Computed values

[GGA-PBEsol] Cu2CdO4 (copper cadmium oxide) (I41/a, no. 88) (remark: doubtful: two programs disagree under PBEsol): calculated E_g = 0.38 eV
[r²SCAN] Mn4OsGe (Cmmm): calculated E_g = 0.00 eV
[vdW-DF-cx] Al2Ti5C3 MAX phase, -1% axial strain in the [11-20] direction: calculated E_g = 0.00 eV
[r²SCAN] In3Ga3P2Sb4 (Cm, no. 8), -1.5% isotropic strain within the (001) plane: calculated E_g = 0.00 eV
[HSE06] Pb2Sn2HgS5 (Cm), +1.5% biaxial strain in the (001) plane: calculated E_g = 0.94 eV
[HSE06] Cs2Cu2HfSe4 (cesium copper hafnium selenide) (P2, no. 3), ordered, space group C222, 100% unlike pairs: calculated E_g = 2.82 eV
[r²SCAN] Sr2Bi2O7 (C2/m), on the lattice of Sr2V2O7: calculated E_g = 1.21 eV
[PBEsol+SOC] intermetallic ScIrCoSn (F-43m, no. 216): calculated E_g = 0.00 eV
[HSE06] rock-salt indium arsenide (Fm-3m, no. 225): calculated E_g = 0.00 eV; vs lab value: InAs (zinc blende, F-43m): band gap = 0.42 eV
[HSE06] FeBi2O6 (iron bismuth oxide) (Pnnm, no. 58), pressure: 20 GPa: calculated E_g = 0.00 eV
[HSE06] dicobalt boride (I4/mcm, no. 140), pressure: 2.5 GPa: calculated E_g = 0.00 eV; vs lab value: Co2B (I4/mcm) at ambient pressure: band gap = 0 eV (a metal, no gap)
[HSE06] W3As4 (tungsten arsenide) (I4/mmm, no. 139): calculated E_g = 0.00 eV
[HSE06] Rb2CaMgSb2 (P-4m2): calculated E_g = 1.77 eV
[LDA] wurtzite magnesium sulfide: calculated E_g = 3.33 eV
[HSE06] LuMoO4 (lutetium molybdenum oxide) (I41/amd, no. 141) (remark: doubtful): calculated E_g = 1.28 eV
[HSE06] BeO (Fm-3m): calculated E_g = 10.37 eV; vs lab value: BeO (P63mc): band gap = 10.59 eV (ground-state structure, not zinc-blende)